MgPtCuSn intermetallic (F4̄3m, cubic) was studied in optPBE-vdW, where its cell volume per atom equals 17.1 Å3/atom. Within PBEsol, Ti₂Ru₂C₃ (titanium ruthenium carbide) (C2/m, monoclinic) is found to have a cell volume per atom of 11.1 Å3/atom. Within r2SCAN, InGa3As2SbP (Pm) is found to have a cell volume per atom of 25.1 Å3/atom. ZrAuMg₄ intermetallic (P6/mmm, hexagonal) was studied in r2SCAN, where its cell volume per atom equals 19.9 Å3/atom. Within r2SCAN, Hg₄SeTe₃ (P3m1, trigonal) is found to have a cell volume per atom of 34.0 Å3/atom. Within PET-OMAD-S (machine-learned potential), Ag₂CdSnSe₃S (Pm, monoclinic) is found to have a cell volume per atom of 26.4 Å3/atom. beta-strontium cyanamide (P = 6 GPa) was studied in TPSS, where its cell volume per atom equals 16.0 Å3/atom. Experiment gives SrCN2 (R-3m) at ambient pressure a volume of 17.12 Å³/atom (293 K, diffraction). B2PAs (Pmc21) (+2.4% biaxial strain in the (001) plane) was studied in PBEsol+D3(BJ), where its cell volume per atom equals 12.8 Å3/atom. Within HISS, Ca₃Cd₂P₄ (calcium cadmium phosphide) (C2/m, monoclinic) is found to have a cell volume per atom of 22.4 Å3/atom. Within HSE12, AcSCl (F4̄3m, cubic) is found to have a cell volume per atom of 28.9 Å3/atom. Within r2SCAN, Mg₂AlNbO₆ (magnesium aluminum niobium oxide) (Fm3̄m, cubic) is found to have a cell volume per atom of 10.8 Å3/atom. Cu6SnWSe4S4 (Imm2) was studied in PET-MAD-S 1.6 (machine-learned potential), where its cell volume per atom equals 21.0 Å3/atom.